Simulation summary

When the (102) surface of orthorhombic Tl2TiO3 (space group Pnma, no. 62) is calculated with r2SCAN, the surface energy is 0.28 J/m².
We ran HSE06 on tetragonal SrZnPF (space group P4/nmm, no. 129) and found that its calculated least direct gap is 1.72 eV, its density is 4.59 g/cm³ and its energy above competing phases is 6 meV/atom.
When rhombohedral Sn4As3 (space group R-3m, no. 166) is calculated with r2SCAN, the resistivity at 300 K is 23.1 μΩ cm. Experimentally, it has a resistivity of 34 μΩ cm (single crystal, in the basal plane, 300 K, four-probe).
We ran r²SCAN+U on hexagonal Mg2V3O8 (space group P63mc, no. 186) and found that its volume is 10.5 Å³ per atom.
When tetragonal AgSnTe2 (space group P4/mmm, no. 123) is calculated with r²SCAN+rVV10, the net moment is 0.00 μB per atom.
When orthorhombic BaCaZr2O6 (space group Imm2, no. 44) is calculated with G0W0 with spin-orbit coupling, the calculated band gap is 5.74 eV.
We ran rev-vdW-DF2 on rhombohedral InSbTe3 (space group R3m, no. 160) and found that its volume is 35.1 Å³ per atom.
When orthorhombic Tb2Rh3Sn5 (space group Cmc21, no. 36) is calculated with r2SCAN, the bulk modulus is 110 GPa.